Calculated properties

compound & space group & case & method & remark & result & experiment \\
\hline
Au$_8$Ge & I4/mmm & - & vdW-DF3-opt1 & - & atomic volume 17.4 Å³/atom & - \\
wurtzite InN & P63mc & - & PBEsol & - & atomic volume 15.5 Å³/atom & volume = 15.39 Å³/atom (diffraction) \\
UAgSi & P63/mmc & - & PBEsol & - & bulk modulus B$_0$ 118 GPa & - \\
MnH2 & I4/mmm & - & MS-B86bl & not the ground state & electronic DOS in a window of about ±0.4 eV centered on the Fermi energy 0.367 states/eV per atom; highest spin moment of any atom 3.182 μ_B & - \\
Sr$_2$CoIn$_2$O$_6$ & C2/m & - & HSE06 & - & highest spin moment of any atom 2.712 μ_B & - \\
TlGaF$_6$ & R$\bar{3}$ & -1.5% biaxial strain parallel to (0001) & r2SCAN & doubtful & reciprocal of the direction-averaged inverse hole effective mass 2.704 m_0 & - \\
Ag$_2$CoGeSe$_4$ & Pmn2$_1$ & - & r2SCAN & not the ground state & total magnetic moment per atom 0.38 Bohr magnetons per atom & - \\
BaIn6Pb2 & P4/mmm & - & r²SCAN+SOC & - & electronic DOS in a window of about ±0.2 eV centered on the Fermi energy 0.475 states/eV per atom & - \\
CaZrTi2O7 & C2 & - & revTPSS & - & m$_e$* 2.85 m_0 & - \\
MgZrHg & P4/nmm & at the lattice parameters of MgZrZn & r2SCAN & - & theoretical band gap 0.00 eV & - \\
Pb$_2$CrWO$_6$ & Fm$\bar{3}$m & uniaxially strained by +1.6% along [110] & rMS-RPBEl & - & total magnetic moment per atom 0.20 Bohr magnetons per atom & - \\
TiFe$_2$Al & P4/mmm & - & PBEsol & - & theoretical band gap 0.00 eV & - \\